Nd2O2S in P-3m1 | DFT (PBEsol) | lattice constant a 3.887 Å | lattice constant c 6.694 Å | density 6.685 g/cm³ | mean distance to the nearest neighbour 2.446 Å; vs measured: a = 3.946, c = 6.79 Å (diffraction), density 6.22 g/cm³
Mn3CoLi2O8 in R-3m, no. 166 | DFT (PBE) | lattice constant a 5.737 Å | lattice constant c 14.14 Å | density 4.519 g/cm³ | mean distance to the nearest neighbour 1.930 Å | shortest distance from O to its first shell of neighbours 1.924 Å | longest distance from O to its first shell of neighbours 1.950 Å
4H-carborundum in P63mc, no. 186, +1.6% biaxial strain in the (0001) plane | DFT (PBE) | lattice constant a 3.143 Å | lattice constant c 10.10 Å | density 3.082 g/cm³ | mean distance to the nearest neighbour 1.905 Å | shortest distance from Si to its first shell of neighbours 1.902 Å | longest distance from Si to its first shell of neighbours 1.919 Å; vs measured: unstrained SiC (4H, P63mc): a = 3.08 Å (may contain about 1 at% Al, X-ray diffraction), density 3.22 g/cm³ (298 K, from lattice parameters)
chalcopyrite silver aluminium diselenide, +1.5% biaxial strain in the (110) plane | DFT (PBE) | lattice constant a 6.034 Å | lattice constant c 11.29 Å | density 4.732 g/cm³ | mean distance to the nearest neighbour 2.494 Å | shortest distance from Al to its first shell of neighbours 2.432 Å | longest distance from Al to its first shell of neighbours 2.442 Å; vs measured: unstrained AgAlSe2 (chalcopyrite, I-42d): a = 5.968, c = 10.77 Å (298 K), density 5.07 g/cm³ (X-ray)
Fe21Ca2B6 in Fm-3m, no. 225 | DFT (PBE) | lattice constant a 10.83 Å
FeSb2 (iron diantimonide) in Pnnm, no. 58, started as Pnnm | DFT (PBEsol) | lattice constant a 5.774 Å | lattice constant b 6.429 Å | lattice constant c 3.119 Å | density 8.589 g/cm³ | mean distance to the nearest neighbour 2.525 Å | shortest distance from Fe to another atom 2.525 Å; vs measured: a = 5.833, b = 6.538, c = 3.197 Å (diffraction, on the paper's own axes), density 8.27 g/cm³ (seinajokite, marcasite type)
ordered Sn0.1Si0.4Ge0.5 in I-4, no. 82, -1% uniaxial strain along [001] | r2SCAN meta-GGA | lattice constant a 8.953 Å | lattice constant c 5.599 Å | density 4.397 g/cm³ | mean distance to the nearest neighbour 2.420 Å | shortest distance from Si to its first shell of neighbours 2.396 Å | longest distance from Si to its first shell of neighbours 2.417 Å
Ni4FeMn3 in P4/mmm, no. 123 | DFT (PBEsol) | lattice constant a 2.698 Å | lattice constant c 12.74 Å | density 8.155 g/cm³ | mean distance to the nearest neighbour 2.482 Å | shortest distance from Ni to its first shell of neighbours 2.472 Å | longest distance from Ni to its first shell of neighbours 2.698 Å
NiCoMn2P2 in R3m, no. 160, at 6 GPa | DFT (PBEsol) | lattice constant a 3.725 Å | lattice constant c 18.34 Å | density 6.545 g/cm³ | mean distance to the nearest neighbour 2.272 Å | mean distance from the P site to its 4 nearest neighbours 2.285 Å
CoAgAsO4 in P21/c, no. 14 | PBE+U | lattice constant a 5.373 Å | lattice constant b 10.90 Å | lattice constant c 9.171 Å | β of the conventional cell 124.4 °
Bi3Sb3Se4S2 in P3m1, no. 156 | r²SCAN+D3(BJ) | lattice constant a 4.096 Å | lattice constant c 23.13 Å | density 6.781 g/cm³ | mean distance to the nearest neighbour 2.838 Å | shortest distance from Se to its first shell of neighbours 2.816 Å | longest distance from Se to its first shell of neighbours 3.078 Å
FeMn3Si4 in R3, no. 146, -1% uniaxial strain along [0001] | DFT (PBE) | lattice constant a 6.385 Å | lattice constant c 7.689 Å | density 6.112 g/cm³ | mean distance to the nearest neighbour 2.273 Å | shortest distance from Fe to its first shell of neighbours 2.246 Å | longest distance from Fe to its first shell of neighbours 2.765 Å